Task: estimate the PBE0@PBE result for In2GaAlN4 (I-4) (+3% biaxial strain in the (001) plane, other dimensions held).
Answer: calculated Eg (direct) 2.234 eV

Q: What does PBE give for Pb6SnSe7 (R-3) (remark: without LO-TO splitting)?
A: The highest Γ-point phonon frequency is 128 cm-1.

Q: What does LDA give for Ge3C (P3m1)?
A: The cell volume per atom is 17 Å³ per atom.

Task: estimate the PET-OMat-S (machine-learned potential) result for Ni9Fe2Mn (P-3m1, no. 164).
Answer: cell volume per atom 11 Å³ per atom

Q: What does PBE+D3(BJ) give for HgZnS2 (P3m1) (remark: without LO-TO splitting)?
A: The highest Γ-point phonon frequency is 330 cm-1.

Task: estimate the rev-vdW-DF2 result for VNbTe4 (P-6m2) (at 4 GPa).
Answer: density of states within about 0.2 eV of the Fermi energy 0.806 states/eV per atom, spin polarisation near the Fermi level -15.18 % and largest atomic spin magnetic moment 0.774 μ_B

Task: estimate the r²SCAN result for Sc5In2N7 (R-3m).
Answer: calculated bandgap energy 1.2 eV

Task: estimate the rigid-ion Morse (force field) result for ordered Mg0.5Zn0.5GeO3 (R3, no. 146) (-1.6% [11-20] uniaxial strain).
Answer: cell volume per atom 10 Å³ per atom

Task: estimate the HSE06@PBE result for an atomically thin sheet of As4P3I3 (ε_biax = +4% in plane) (remark: doubtful).
Answer: electron affinity (EA) 5.2 eV

Task: estimate the PBE result for a sheet of WS2 (on the lattice of WSe2).
Answer: electron affinity (EA) 4.6 eV

Task: estimate the MS2 result for InSb (Cmcm) (remark: doubtful: it includes the strain energy of another functional's geometry).
Answer: energy relative to the rock-salt phase -10.39 meV atom⁻¹

Task: estimate the LDA result for MgCd2S2Se (P3m1) (-2.4% biaxial strain in the (11-20) plane).
Answer: calculated bandgap energy 0.9 eV

Q: What does revPBE+D3(BJ) give for SnCu2Ag (Pm, no. 6)?
A: The density of states within about 0.2 eV of the Fermi energy is 0.251 states/eV per atom.

Task: estimate the HSE06@PBE result for B4N3As (P-6m2, no. 187).
Answer: calculated bandgap energy 0.4 eV

Task: estimate the LDA result for Ge2SbScTe5 (P3m1, no. 156) (lattice parameters set to Ge2SbGaTe5 values).
Answer: calculated Eg (direct) 0.339 eV

Task: estimate the Tersoff (force field) result for Si3Ge5 (Pmm2) (+0.75% biaxial strain in the (100) plane).
Answer: cell volume per atom 22 Å³ per atom

Task: estimate the PBEsol result for Zn3Mg4O7 (Cm, no. 8) (-3% [001] uniaxial strain).
Answer: hole effective mass (harmonic mean over directions) 1.332 m_e, E_strained − E_unstrained 7.760 meV atom⁻¹ and uniaxial stress (+ tensile, − compressive) -8.407 GPa

Q: What does PBE give for CoHfSi (Pnma, no. 62)?
A: The cell volume per atom is 14 Å³ per atom.

Task: estimate the r²SCAN result for Sr2HfTiO6 (Amm2) (+1.5% biaxial strain in the (001) plane).
Answer: CBM effective mass 2.05 m_e

Q: What does PBE give for ordered ScIn0.5Ga0.5O3 (R3, no. 146) (+1.5% (0001) biaxial strain) (remark: doubtful)?
A: The hole effective mass (harmonic mean over directions) is 2.870 m_e.

Q: What does PBEsol give for Ba2ZrTiO6 (P4mm) (-3% biaxial strain in the (001) plane) (remark: without LO-TO splitting)?
A: The highest Γ-point phonon frequency is 845 cm-1.

Q: What does LDA give for AuCs (Pm-3m, no. 221) (-2.25% [111] uniaxial strain)?
A: The CBM effective mass is 0.18 m_e.

Task: estimate the PBE+D3(BJ) result for NiSbTe4 (P2/m, no. 10) (-1.6% (010) biaxial strain).
Answer: cell volume per atom 25 Å³ per atom

In experiments on unstrained AlAs (F-43m), the volume is 22.67 Å³/atom (diffraction).
Q: What does GFN1-xTB (tight binding) give for wurtzite AlAs (P63mc) (+2.4% biaxial strain in the (10-10) plane)?
A: The cell volume per atom is 22 Å³ per atom.